PtAsF, ultrathin sheet, +3% in-plane uniaxial strain perpendicular to the shortest lattice vector by DFT-r2SCAN (remark: doubtful) => ionization potential 6.3 eV
MoSSe (space group P-3m1) by DFT-PBE (remark: doubtful: it includes the strain energy of another functional's geometry) => formation energy -0.8 eV per atom
NbVC2 (space group P4/mmm), in the TaNbC2 lattice by DFT-PBEsol => bulk modulus 218 GPa
TaZrN2 (space group P-6m2) by SevenNet-0 (machine-learned potential) => volume 14 Å³ per atom
α-Hf by DFT-r2SCAN (remark: doubtful) => mean Fermi velocity 4.239 10⁵ m/s
ZrSeTe, ultrathin sheet, in the MoSeTe lattice by DFT-HSE06 (remark: doubtful: this k-mesh is coarse for a metal) => work function 5.2 eV
HgZnSSe (space group P3m1), under 1.5 GPa pressure by rSCAN => calculated smallest direct gap 0.770 eV
Sc2S2Se (space group P-3m1) by PBE+D3(BJ) => calculated band gap 1.1 eV
α-GeTe (space group R3m), +0.8% biaxial strain in the (11-20) plane by CHGNet 0.3.0 (machine-learned potential) => energy relative to the unstrained cell 0.212 meV/atom, mean in-plane stress, positive in tension 0.147 GPa
TaLaMg2O6 (space group R-3), ε_biax = -2% in the (0001) plane by HSE06@PBE => calculated band gap 6.3 eV
Zn2Cd3Mg3O8 (space group Pmm2) by DFT-PBE => volume 11 Å³ per atom
V2Cs3F9 (space group P6_3/mmc) by PBE+U => volume 20 Å³ per atom
NbN (space group I4_1md) by rev-vdW-DF2 => volume 11 Å³ per atom [lab value: NbN (Fm-3m): volume = 10.57 Å³/atom (diffraction)]
HfZrGe2O8 (space group I-4), -0.75% biaxial strain in the (001) plane by DFT-PBEsol => volume 10 Å³ per atom
NiMn3La4Si4 (space group Pmm2) by DFT-PBEsol => density 6.339 g/cm³, mean distance to the nearest neighbour 2.574 Å, lattice constant a 4.062 Å, lattice constant b 8.112 Å, lattice constant c 7.088 Å, mean distance from the Ni site to its 4 nearest neighbours 2.346 Å
HfSSe, sheet by DFT-PBE => ionization potential 5.8 eV
Hf2SrBaO6 (space group P4/mmm) by HSEsol => calculated band gap 5.1 eV
Tl2KAsO4 (space group I-42m) by DFT-PBEsol (remark: doubtful: the cell is unstable against strain in DFT) => elastic constant C11 65.57 GPa, elastic constant C12 41.38 GPa, elastic constant C13 23.62 GPa, elastic constant C33 50.71 GPa, elastic constant C44 -0.38 GPa
Sn2WS3Se3 (space group P3m1) by rev-vdW-DF2 => calculated band gap 0.0 eV
ilmenite-type MnGeO3 (space group R-3), at 5 GPa by DFT-r2SCAN => net magnetic moment 0.0 μB per atom
Ga2HfZrP4F2 (space group Imm2), at 6 GPa by DFT-PBE => calculated band gap 0.0 eV
Li2BC2 (space group I4/mmm) by DFT-PBE => volume 10 Å³ per atom
ScAl3N4 (space group Pm-3m), +3% uniaxial strain along [110] by PET-MAD-S 1.6 (machine-learned potential) => volume 9 Å³ per atom
Ga2SeS, ultrathin sheet by PBE+D3 (remark: doubtful) => electron affinity 3.6 eV
AlGa2P2Sb (space group P3m1), in the Ga2AlAs2Sb lattice by DFT-PBE => mean distance to the nearest neighbour 2.488 Å, mean distance from the P site to its 4 nearest neighbours 2.504 Å
CrTi2N3 (space group P-3m1) by DFT (LDA) => density of states within about 0.2 eV of the Fermi level 0.524 states/eV per atom, spin polarisation near the Fermi level 19.60 %, largest spin moment on one atom 1.790 μB
cubic SrVO3 (space group Pm-3m), no spin by DFT-PBE (remark: doubtful) => energy relative to the ferromagnetic start 14.00 meV per V atom
PtZrSe4 (space group P2/m), [001]–[010] shear strain: +3.38% by rVV10 (remark: doubtful: so small a gap may close between the k-points) => calculated band gap 0.0 eV
InAl3As4 (space group P-43m), +0.5% [110] uniaxial strain by DFT-r2SCAN => volume 24 Å³ per atom
CoPtAl2 (space group P2/m), +2.25% shear strain between [100] and [010] by DFT-PBEsol => mean distance to the nearest neighbour 2.498 Å, shortest distance from Al to its first shell of neighbours 2.476 Å, longest distance from Al to its first shell of neighbours 3.046 Å
Zn6Cd2S6TeSe (space group Pm), ε_biax = +1% in the (100) plane by HSE06@PBE => calculated smallest direct gap 1.504 eV
SrLa (space group R-3m) by PET-MAD-S 1.6 (machine-learned potential) => shear modulus (Hill average) 8.13 GPa, Young's modulus (Hill average) 20.80 GPa, energy relative to the Cmmm structure -5.18 meV/atom, Poisson's ratio (Hill average) 0.279, longitudinal speed of sound in a polycrystal 2.449 km/s, transverse speed of sound in a polycrystal 1.355 km/s